| crystal | symmetry | system | functional | volume [Å³ per atom] | observed |
|---|---|---|---|---|---|
| ordered Si₀.₅Ge₀.₅ | Pmm2, #25 | - | DFT (PBE) | 22.1 | - |
| B2 AlRh | Pm3̄m, #221 | - | DFT (PBE) | 13.5 | - |
| Bi₂Fe₂Ga₂O₉ | Pbam, #55 | - | PBE+U | 13.9 | volume 13.39 Å³/atom (diffraction) |
| TiGeO₄ | Cmmm, #65 | - | SevenNet-0 (machine-learned potential) | 10.3 | - |
| PbFCl-type SrFBr | - | - | rev-vdW-DF2 | 21.9 | - |
| Hf₄Co₇Ge₆ | Im3̄m, #229 | - | DFT (PBE) | 14.2 | - |
| Ag₅CuSn₆ | P3̄m1, #164 | -1% (0001) biaxial strain | vdW-DF-cx | 22.2 | - |
| rhombohedral dibismuth triselenide | R3̄m, #166 | - | revPBE+D3(BJ) | 27.4 | volume 28.38 Å³/atom (diffraction) |
| Sc₂AlN₃ | P3̄m1, #164 | uniaxially strained by +3% along [11̄00] | AM05 | 10.4 | - |
| Bi₃TeSe₂ | P3̄m1, #164 | +3% (0001) biaxial strain | PBE+D3(BJ) | 31.1 | - |
| NiAl7 | I4/mmm | +2.4% biaxial strain in the (001) plane | PET-OMAD-S (machine-learned potential) | 15.4 | - |
| Ag₅CuSn₂ | Pmm2, #25 | uniaxially strained by +0.5% along [010] | PET-OMAD-S (machine-learned potential) | 17.4 | - |
| CaAl2Si2-type BaMg2As2 | P-3m1 | - | DFT (PBE) | 27.4 | - |
| AlGaF6 | R-3 | +2.25% biaxial strain in the (0001) plane | DFT (PBE) | 12.4 | - |
| MgCdAl4O8 | F-43m | - | MACE-MPA-0 (machine-learned potential) | 10.3 | - |
| rock-salt ZrN | Fm-3m | - | PET-OMAD-S (machine-learned potential) | 11.8 | volume 11.99 Å³/atom (diffraction) |
| Fe₆CoNi | Amm2, #38 | +0.5% (001) biaxial strain | DFT (PBEsol) | 11.1 | - |
| rhombohedral bismuth iron oxide | R3c, #161 | +1% (0001) biaxial strain | DFT (PBE) | 12.9 | unstrained BiFeO3 (R3c): volume 12.36 Å³/atom (296 K, diffraction) |
| PdNiGeSi | Pmn21 | +1% biaxial strain in the (100) plane | PET-OMat-S (machine-learned potential) | 14.5 | - |
| NiAs-type TiSb | P63/mmc | - | DFT (PBEsol) | 21.3 | volume 22.91 Å³/atom (diffraction) |
| TiNbSi4 | Pmma | -1.5% biaxial strain in the (001) plane | PET-OMat-S (machine-learned potential) | 14.5 | - |
| SnSi2 | Cm | - | GFN1-xTB (tight binding) | 24.7 | - |
| antiperovskite Ca3SnO | Pm-3m | - | r²SCAN+rVV10 | 22.3 | volume 22.59 Å³/atom (diffraction) |
| ordered Ba₀.₅Ca₀.₅ZrO₃ | Pmm2, #25 | - | rigid-ion Morse (force field) | 14.4 | - |
| ordered Ge₀.₂Si₀.₈ | R3m, #160 | - | DFT (PBEsol) | 20.5 | - |
| Cd₂GaTaBi₄ | Pmm2, #25 | - | PET-OMat-S (machine-learned potential) | 36.8 | - |
| Cs₂AgBiBr₆ (caesium silver bismuth bromide) | Fm3̄m, #225 | - | PET-MAD-S 1.6 (machine-learned potential) | 36.4 | - |
| Rb2Fe3HfF12 | C2/m | - | PBE+U | 17.9 | - |
| K₃TaO₈ | I4̄2m, #121 | -0.75% (001) biaxial strain | DFT (PBEsol) | 14.8 | - |
| Ti2NbCN2 | P3m1 | - | MS2 | 10.1 | - |
| fluorite-type cobalt disilicide | Fm3̄m, #225 | - | PET-MAD-S 1.6 (machine-learned potential) | 12.5 | volume 12.87 Å³/atom (diffraction) |
| ordered Cd₀.₂₅Hg₀.₇₅Se | P4̄3m, #215 | -1.5% (001) biaxial strain | Stillinger-Weber (force field) | 27.6 | - |